CdAl in Fd-3m by DFT-PBEsol => mean atomic volume 19.8 A^3/atom
Sr3SeTe2 in P-6m2 by PET-OMat-S (machine-learned potential) => mean atomic volume 36.0 A^3/atom
AuAlS3 in Cc by PET-MAD-S 1.6 (machine-learned potential) => mean atomic volume 20.5 A^3/atom
Ga3NO3 in P63/m, -1.2% biaxial strain in the (10-10) plane by GFN1-xTB (tight binding) => mean atomic volume 13.9 A^3/atom
PbZnTe2 in R-3m by CHGNet 0.3.0 (machine-learned potential) => mean atomic volume 29.4 A^3/atom
ScTaO4 in P-4m2 by DFT-r2SCAN => mean atomic volume 10.5 A^3/atom
wurtzite silicon carbide by DFT-PBE => mean atomic volume 10.5 A^3/atom; vs experimental value: volume = 10.34 Å³/atom (diffraction)
MoHf2C3 in P63mc, +1.5% uniaxial strain along [11-20] by DFT-PBEsol => mean atomic volume 14.3 A^3/atom
Ti2W3 in Fmmm, -2.25% biaxial strain in the (010) plane by DFT-PBE => mean atomic volume 15.8 A^3/atom
SrCaC2O6 in Pmc21, +2.25% biaxial strain in the (001) plane by CHGNet 0.3.0 (machine-learned potential) => mean atomic volume 13.1 A^3/atom; vs experimental value: unstrained SrCaC2O6 (Pmc21): volume = 12.24 Å³/atom (diffraction)
BaSrNb2O6 in P4/mmm by PET-OMat-S (machine-learned potential) => mean atomic volume 14.0 A^3/atom
KLaTi2O6 in Pmm2 by DFT (LDA) => mean atomic volume 11.5 A^3/atom
SiSn in R3m by PET-MAD-S 1.6 (machine-learned potential) => mean atomic volume 27.1 A^3/atom
Ca3CTe in Pm-3m by DFT-PBEsol => mean atomic volume 24.4 A^3/atom
SiC2 in P-3m1, +1% biaxial strain in the (0001) plane by non-SCC DFTB (tight binding) => mean atomic volume 9.5 A^3/atom
Na2FBr in Pmmn, -2.4% biaxial strain in the (100) plane by DFT-PBE => mean atomic volume 19.5 A^3/atom